First-principles data

We ran DFT-r2SCAN on AgGaSe2 (P-4m2) and found that its theoretical largest eigenvalue gap in the neighborhood of the Fermi level is 0.325 eV and its theoretical occupied-unoccupied gap is 0.325 eV. In the lab, AgGaSe2 (chalcopyrite, I-42d) shows a band gap of 1.8 eV (298 K, direct).
When SnZnPSb (Cc, #9) is calculated with DFT-PBEsol, the theoretical largest eigenvalue gap in the neighborhood of the Fermi level is 0.203 eV and the theoretical occupied-unoccupied gap is 0.203 eV.
When h-BN (P6₃/mmc, #194) is calculated with DD-r2SCANH, the theoretical largest eigenvalue gap in the neighborhood of the Fermi level is 6.692 eV and the theoretical occupied-unoccupied gap is 6.692 eV. Experimentally, it has a band gap of 5.9 eV (hexagonal).
When stannite-type ZnCu₂SiTe₄ is calculated with TPSSh, the theoretical largest eigenvalue gap in the neighborhood of the Fermi level is 0.904 eV and the theoretical occupied-unoccupied gap is 0.904 eV. In the lab, ZnCu2SiTe4 (I-42m) shows a band gap of 1.47 eV (tetragonal).
When a Ta-on-vanadium substitution in wakefieldite (VYO₄) (doped with 25% tantalum) is calculated with DFT (LDA), the theoretical largest eigenvalue gap in the neighborhood of the Fermi level is 3.201 eV and the theoretical occupied-unoccupied gap is 3.201 eV. Experiment gives undoped VYO4 (I41/amd) a band gap of 3.8 eV.
We ran SCAN+rVV10 on In substituting for Ga (site 1 of 5) in Ga5Al2N7 (R3m) (20% In) and found that its theoretical largest eigenvalue gap in the neighborhood of the Fermi level is 1.324 eV and its theoretical occupied-unoccupied gap is 1.324 eV.
We ran vdW-DF-cx on delafossite CuLaO₂ (R3̄m, #166) and found that its theoretical largest eigenvalue gap in the neighborhood of the Fermi level is 2.478 eV and its theoretical occupied-unoccupied gap is 2.478 eV.
When chalcopyrite ZnSiP₂ (I4̄2d, #122) is calculated with DSH, the theoretical largest eigenvalue gap in the neighborhood of the Fermi level is 2.012 eV and the theoretical occupied-unoccupied gap is 2.012 eV. In experiments on it, the band gap is 2.1 eV (chalcopyrite, earlier experiments on single crystals).
We ran DFT-HSE06 on a neutral P-on-As antisite defect (site 2 of 4) in Al₂PAs (R3m, #160) (48-site supercell) and found that its theoretical largest eigenvalue gap in the neighborhood of the Fermi level is 2.029 eV and its theoretical occupied-unoccupied gap is 2.029 eV.
We ran DFT-HSE06 on a neutral Rb vacancy defect in CdRb₂Cl₂Br₂ (I4/mmm, #139) (35-site supercell) and found that its theoretical largest eigenvalue gap in the neighborhood of the Fermi level is 3.895 eV, its net spin magnetisation per cell is 1 Bohr magnetons and its max. atomic spin moment ms is 0.277 Bohr magnetons.
We ran HISS on Pd₄Ba₂SbS₇ (P1, #1) (dopant pair: middle) and found that its theoretical largest eigenvalue gap in the neighborhood of the Fermi level is 0.774 eV and its theoretical occupied-unoccupied gap is 0.774 eV.
When a Fe-on-vanadium substitution in MoVO₅ (P4/n, #85) (site fraction 1/4) is calculated with DFT-HSE06 (remark: doubtful), the theoretical largest eigenvalue gap in the neighborhood of the Fermi level is 1.645 eV. As measured, undoped MoVO5 (P4/n) has an optical gap of 0.9 eV (direct allowed plot, lower of two edges, photoacoustic spectroscopy).
We ran LAK on Au substituting for Mg in MgC2 (P42/mnm) (12.5% Au) and found that its theoretical largest eigenvalue gap in the neighborhood of the Fermi level is 0.793 eV and its theoretical occupied-unoccupied gap is 0.343 eV.
We ran r2SCAN+D3(BJ) on a Se-on-Pt substitution in pyrite-type PtN₂ (site fraction 1/16) and found that its theoretical largest eigenvalue gap in the neighborhood of the Fermi level is 0.925 eV and its theoretical occupied-unoccupied gap is 0.925 eV.
When a Se-on-N substitution (site 2 of 3) in ZnSrC₂N₄ (P2₁/m, #11) (site fraction 1/16) is calculated with DFT-HSE06, the theoretical largest eigenvalue gap in the neighborhood of the Fermi level is 1.667 eV, the theoretical occupied-unoccupied gap is 1.667 eV, the net spin magnetisation per cell is 1 Bohr magnetons and the max. atomic spin moment ms is 0.210 Bohr magnetons.
We ran TASK on a neutral P vacancy defect (site 4 of 5) in Al₅Ga₃P₅As₃ (Cm, #8) (32-site supercell) (remark: doubtful) and found that its theoretical largest eigenvalue gap in the neighborhood of the Fermi level is 0.449 eV.
We ran M05 on a Sc-on-Mo substitution in wolframite-type MoMgO₄ (site fraction 1/4) and found that its theoretical largest eigenvalue gap in the neighborhood of the Fermi level is 3.250 eV, its theoretical occupied-unoccupied gap is 3.250 eV, its net spin magnetisation per cell is 3 Bohr magnetons and its max. atomic spin moment ms is 0.820 Bohr magnetons. As measured, MoMgO4 (C2/m) has an optical gap of 4.97 eV (the energy at which the edge's Urbach tails converge, from 100 to 500 K, by optical absorption, on a single crystal).
We ran DD-RSH-CAM on a Te-on-Si substitution (site 1 of 3) in moissanite-6H (SiC) (site fraction 1/24) and found that its theoretical largest eigenvalue gap in the neighborhood of the Fermi level is 1.942 eV, its theoretical occupied-unoccupied gap is 0.000 eV and its max. atomic spin moment ms is 0.000 Bohr magnetons. Measurements on undoped SiC (6H, P63mc) find a band gap of 3.0 eV (UV-Vis-NIR transmission).
We ran DFT (LDA) on a neutral Tl-on-K antisite (site 1 of 2) in K2TlAsCl6 (R3) (30-atom cell) and found that its theoretical largest eigenvalue gap in the neighborhood of the Fermi level is 2.072 eV and its theoretical occupied-unoccupied gap is 2.072 eV.
We ran vdW-DF-cx on a Be-on-Al substitution (site 2 of 2) in Al₂CaO₄ (P2₁/m, #11) (site fraction 1/8) and found that its theoretical largest eigenvalue gap in the neighborhood of the Fermi level is 5.297 eV and its theoretical occupied-unoccupied gap is 0.000 eV.
We ran DFT-HSE06 on a P-on-O substitution (4-fold site) in SnSr₂O₄ (Cmce, #64) (site fraction 1/16) and found that its theoretical largest eigenvalue gap in the neighborhood of the Fermi level is 1.385 eV, its theoretical occupied-unoccupied gap is 1.247 eV, its net spin magnetisation per cell is 1 Bohr magnetons and its max. atomic spin moment ms is 0.455 Bohr magnetons. In the lab, undoped SnSr2O4 (Cmce) shows an optical gap of 4.6 eV (roughly, at an unstated temperature, by optical absorption).
We ran DFT-HSE06 on MgCd7Se6Te2 (C2) and found that its theoretical largest eigenvalue gap in the neighborhood of the Fermi level is 1.554 eV and its theoretical occupied-unoccupied gap is 1.554 eV.
When a neutral H vacancy (site 2 of 3) in CsB3H8 (Cmcm) (72-atom cell) is calculated with DFT-HSE06, the theoretical largest eigenvalue gap in the neighborhood of the Fermi level is 2.576 eV, the theoretical occupied-unoccupied gap is 2.358 eV, the net spin magnetisation per cell is 1 Bohr magnetons and the max. atomic spin moment ms is 0.100 Bohr magnetons.
We ran DFT-PBEsol on a Cs-on-Rb substitution in PdRb₂Se₂ (Immm, #71) (site fraction 1/16) and found that its theoretical largest eigenvalue gap in the neighborhood of the Fermi level is 0.816 eV and its theoretical occupied-unoccupied gap is 0.816 eV.
We ran DD-r2SCANH on rock-salt GaN (Fm-3m) and found that its theoretical largest eigenvalue gap in the neighborhood of the Fermi level is 2.136 eV and its theoretical occupied-unoccupied gap is 2.136 eV. Measurements on GaN (wurtzite, P63mc) find a band gap of 3.5 eV.
We ran evGW@r2SCAN on IrRb₄O₄ (I4/m, #87) (remark: not the ground state) and found that its theoretical largest eigenvalue gap in the neighborhood of the Fermi level is 3.707 eV and its theoretical occupied-unoccupied gap is 3.707 eV.
When a B-on-Si substitution in CdSiP₂ chalcopyrite (doped with 25% boron) is calculated with DFT-HSE06, the theoretical largest eigenvalue gap in the neighborhood of the Fermi level is 1.679 eV and the theoretical occupied-unoccupied gap is 0.000 eV. As measured, undoped CdSiP2 (I-42d) has a band gap of 2.2 eV.
We ran DFT-r2SCAN on a Hf-on-Ti substitution (site 3 of 3) in Ti₃SiO₈ (Pm, #6) (site fraction 1/6) and found that its theoretical largest eigenvalue gap in the neighborhood of the Fermi level is 3.054 eV and its theoretical occupied-unoccupied gap is 3.054 eV.
When a neutral Cu interstitial in Cd6SSe2Te3 (Pmm2) (24-atom cell) is calculated with DFT-HSE06, the theoretical largest eigenvalue gap in the neighborhood of the Fermi level is 1.114 eV and the theoretical occupied-unoccupied gap is 0.000 eV.
We ran PBE0 on a neutral Cl vacancy defect in CsClF₂ (C2/m, #12) (32-site supercell) and found that its theoretical largest eigenvalue gap in the neighborhood of the Fermi level is 5.509 eV, its theoretical occupied-unoccupied gap is 0.706 eV, its net spin magnetisation per cell is 1 Bohr magnetons and its max. atomic spin moment ms is 0.464 Bohr magnetons.
When a Sn-on-Sb substitution (site 6 of 8) in Al₃Ga₃In₂Sb₈ (P1, #1) (site fraction 1/16) is calculated with DFT-HSE06 (remark: doubtful: the k-mesh, or the interpolation on it, may be too coarse), the theoretical largest eigenvalue gap in the neighborhood of the Fermi level is 0.411 eV.
We ran DFT-HSE06 on a neutral Au vacancy defect in AuFr₄Cl₃ (Cmmm, #65) (32-site supercell) and found that its theoretical largest eigenvalue gap in the neighborhood of the Fermi level is 2.916 eV, its theoretical occupied-unoccupied gap is 0.485 eV, its net spin magnetisation per cell is 1 Bohr magnetons and its max. atomic spin moment ms is 0.022 Bohr magnetons.